Simulation summary

When Ti15TaS32 (space group R-3m) is calculated with r2SCAN meta-GGA, the energy of formation is -1.47 eV/atom.
We ran r2SCAN meta-GGA on Ga5Ho3O12 (space group Ia-3d) and found that its energy of formation is -2.85 eV/atom.
When LiNbO3-type ZnPbO3 is calculated with r2SCAN meta-GGA, the energy of formation is -1.21 eV/atom.
When Ba2SrP2O8 (space group R-3m) is calculated with r2SCAN meta-GGA, the energy of formation is -3.15 eV/atom.
We ran r2SCAN meta-GGA on HgCdTe2 (space group P-4m2) and found that its energy of formation is -0.38 eV/atom.
We ran r2SCAN meta-GGA on Ti2N (space group P4/mmm) and found that its energy of formation is -1.35 eV/atom. As measured, Ti2N (P42/mnm) has a formation enthalpy of -397.4 kJ/mol (handbook value quoted as experimental).
When RbSeS4 (space group P-1) is calculated with r2SCAN+rVV10, the energy of formation is -0.38 eV/atom.
When FeV2Se5 (space group P-1) is calculated with r2SCAN+rVV10, the energy of formation is -0.72 eV/atom.
We ran r2SCAN meta-GGA on CuRh4Sc3 (space group R-3m) and found that its energy of formation is -0.84 eV/atom.
We ran r2SCAN meta-GGA on In2AuPd (space group Fm-3m) and found that its energy of formation is -0.32 eV/atom.
We ran r2SCANh on o-Zr3N4 and found that its energy of formation is -1.83 eV/atom.
We ran r2SCAN meta-GGA on Heusler Cu2ZrAl (space group Fm-3m) and found that its energy of formation is -0.39 eV/atom.
We ran r2SCANh on Sn15HfMg16O48 (space group R3) and found that its energy of formation is -2.38 eV/atom.
We ran r2SCAN meta-GGA on B20 CrSi and found that its energy of formation is -0.17 eV/atom. Experimentally, it has a formation enthalpy of -12.7 kcal/mol (298 K).
When Zr3TiO (space group Pm-3m) is calculated with r2SCAN+rVV10, the energy of formation is -1.18 eV/atom.
When SrCa2Cu2 (space group Cmc21) is calculated with r2SCAN meta-GGA, the energy of formation is -0.07 eV/atom.
When NiTa2O6 (space group P-1) is calculated with r2SCAN+U, the energy of formation is -2.67 eV/atom.
When SnTa53 (space group Pm-3m) (no spin) is calculated with r2SCAN meta-GGA, the energy of formation is -0.01 eV/atom.
When Hf2NbC3 (space group P-3m1) is calculated with r2SCAN meta-GGA, the energy of formation is -0.94 eV/atom.
We ran r2SCAN+rVV10 on BeAg2GeS4 (space group I-4) and found that its energy of formation is -0.53 eV/atom.
When Fe4Al3Si (space group P-1) is calculated with r2SCAN meta-GGA, the energy of formation is -0.11 eV/atom.
When CuLi2Ge2 (space group R-3m) is calculated with r2SCAN meta-GGA, the energy of formation is -0.13 eV/atom.
When Ti4ON3 (space group Pm-3m) is calculated with r2SCAN meta-GGA, the energy of formation is -2.11 eV/atom.
We ran r2SCAN+rVV10 on HfK2F6 (space group C2/c) and found that its energy of formation is -3.76 eV/atom.